TiMo3Se2Te6 [P3m1, no. 156] ([1-100] axis strained uniaxially by -1%) was studied in r2SCAN+rVV10, where its density of states within about 0.4 eV of the Fermi energy equals 0.246 states/eV per atom, its total energy per atom referenced to zero strain equals 0.922 meV/atom and its uniaxial stress (+ tensile, − compressive) equals -1.166 GPa. Within r²SCAN, intermetallic BaCa [Pmmn, no. 59] (remark: doubtful) is found to have a ρ(300 K) of 89.6 μΩ cm. Within HSE06, Cs3FCl2 [P-3m1, no. 164] is found to have a cell volume per atom of 37.6 Å3/atom. Within r²SCAN, RuB [P-6m2] (remark: without LO-TO splitting) is found to have a highest phonon wavenumber at q = 0 (without LO–TO splitting) of 545 cm⁻¹. Within BEEF-vdW, AgGeP [R3m] is found to have a bulk elastic modulus of 53 GPa. Within optB88-vdW, LiCuZnSnS2Se2 [P1] is found to have a cell volume per atom of 22.8 Å3/atom. AgAsSe [Pnma, no. 62] (lattice parameters set to AgSbSe values) was studied in LAK, where its calculated bandgap equals 0.00 eV. SnGe5N8 [F-43m, no. 216] was studied in r²SCAN, where its lowest Γ-point phonon frequency excluding acoustic modes (imaginary reported as negative) equals 154.5 cm⁻¹, its orientation-averaged phonon thermal conductivity at 300 K equals 31.90 W m⁻¹ K⁻¹ and its mean phonon thermal conductivity κph at 300 K, excluding phonon-isotope scattering equals 33.56 W m⁻¹ K⁻¹. Within r²SCAN, La2Ni2ON3 [Fmmm] (remark: doubtful: the cell and its end members may not have kept one structure) is found to have an alloy formation enthalpy from the P4/mmm parent compounds LaNiO2 and LaNiN2 of -28.92 meV/atom. Within PBEsol, Sc4SbS4 [I4/m, no. 87] is found to have a cell volume per atom of 20.4 Å3/atom. intermetallic MnZn4 [Im-3m, no. 229] was studied in TPSS (remark: not the ground state), where its density of states within about 0.4 eV of the Fermi energy equals 0.680 states/eV per atom and its largest atomic spin magnetic moment equals 2.988 μB. Within rVV10, SO2 [Aea2, no. 41] is found to have a cell volume per atom of 16.8 Å3/atom. Experimentally, it has a volume of 18.45 Å³/atom (143 K, diffraction). Within PBEsol, Sr2HfSnO6 [C2/m] is found to have a cell volume per atom of 13.4 Å3/atom. Within r²SCAN, barium calcium telluride (Ba4CaTe5) [I4/mmm, no. 139] is found to have a hole effective mass mh* harmonically averaged over directions of 0.446 m₀. Within r²SCAN, copper nickel silicide (CuNiSi4) [R-3m, no. 166] is found to have a density of states within about 0.2 eV of the Fermi energy of 0.282 states/eV per atom. Within PBEsol, Ba3TiS4O [R3m, no. 160] (remark: doubtful) is found to have a hole effective mass mh* harmonically averaged over directions of 1.290 m₀. Within PBEsol, CaMgSi2Ge [Pm, no. 6] is found to have an E_f of -0.13 eV per atom. Within HSE06, cadmium zinc telluride (Cd2ZnTe3) [P3m1, no. 156] ((0001) in-plane biaxial strain of +0.5%) is found to have a calculated bandgap of 1.54 eV. intermetallic Hf3V2In [Cmmm, no. 65] was studied in HSE06, where its calculated bandgap equals 0.00 eV. Zr5Ir [Cmmm] was studied in HSE06, where its cell volume per atom equals 20.6 Å3/atom. CsRbLi2Hg2S4 [Cmm2, no. 35] was studied in PET-MAD-S 1.6 (machine-learned potential), where its bulk elastic modulus equals 21 GPa. intermetallic PtCu2Al [P4/mmm, no. 123] was studied in PBEsol (remark: without LO-TO splitting), where its highest phonon wavenumber at q = 0 (without LO–TO splitting) equals 283 cm⁻¹. Within r2SCAN+D3(BJ), InHSe [P-1, no. 2] (remark: doubtful) is found to have a lowest Γ-point phonon frequency excluding acoustic modes (imaginary reported as negative) of 39.41 cm⁻¹. KCl2 [C2/m] was studied in r²SCAN, where its cell volume per atom equals 32.1 Å3/atom. Within rVV10, TiPt2S2Se4 [P3m1] (-1% biaxial strain in the (0001) plane) is found to have a calculated bandgap of 0.00 eV. intermetallic CaRhGa3 [I4mm, no. 107] was studied in optB88-vdW (remark: doubtful: it includes the strain energy of another functional's geometry), where its E_f equals -0.55 eV per atom. CsYSeTe [R3m, no. 160] (lattice parameters set to CsAcSeTe values) was studied in PBEsol, where its lowest Γ-point phonon frequency excluding acoustic modes (imaginary reported as negative) equals 38.91 cm⁻¹, its mean high-frequency relative permittivity equals 5.867, its n∞ (orientational average) equals 2.422 and its double refraction (ne − no) equals -0.355. magnesium zinc oxide (MgZnO2) [R3m, no. 160] ([11-20] axis strained uniaxially by -4.5%) was studied in r²SCAN, where its mean lateral strain ε_lat equals 1.442 %. zirconium titanium nitride (ZrTiN2) [P4/mmm, no. 123] was studied in HSE06, where its density of states within about 0.2 eV of the Fermi energy equals 0.342 states/eV per atom and its average Fermi velocity equals 8.639 10⁵ m/s. Within PBEsol, intermetallic Zr2TiAu [P4_2/mmc, no. 131] is found to have a calculated bandgap of 0.00 eV. CsRbGeCl4 [I4mm, no. 107] ([110] axis strained uniaxially by +2%) was studied in PBEsol, where its total energy per atom referenced to zero strain equals 0.848 meV/atom and its uniaxial stress (+ tensile, − compressive) equals 0.424 GPa. Within PBEsol, HfZrN2O [I4mm] (remark: doubtful) is found to have an effective mass of electrons of 0.32 m₀.